Computed values

RbScO2 in No. 194, +2% [1-100] uniaxial strain by HSE -> calculated Eg^dir 5.492 eV, strain energy 3.560 meV atom⁻¹, uniaxial stress σ (positive in tension) 3.855 GPa
1T-TiS2, [1-100]–[11-20] shear strain: +3.6% by vdW-DF-cx -> lowest zone-centre optic mode frequency (negative when imaginary) 164.7 cm^-1
Ru4PtAl5 in No. 123 by r²SCAN+rVV10 (remark: doubtful: it includes the strain energy of another functional's geometry) -> heat of formation -0.82 eV per atom
InAlTe3 in C2/m by r²SCAN+D3(BJ) -> lowest zone-centre optic mode frequency (negative when imaginary) 22.14 cm^-1
SrCdCu4O6 in No. 25, +2.4% isotropic strain within the (001) plane by rMS-RPBEl -> average DOS within approximately ±0.4 eV of the Fermi level 0.301 states/eV per atom
GaNbO4 in I-4, +2% uniaxial strain along [110] by DFT-LDA -> V/N 24.9 Å3/atom [experiment: unstrained GaNbO4 (C2): volume = 12.59 Å³/atom (diffraction)]
NbCu5 in No. 216 by WC (remark: doubtful: it includes the strain energy of another functional's geometry) -> heat of formation 0.10 eV per atom
LaRhSn3 in No. 107 by GGA-PBEsol -> lowest zone-centre optic mode frequency (negative when imaginary) 69.92 cm^-1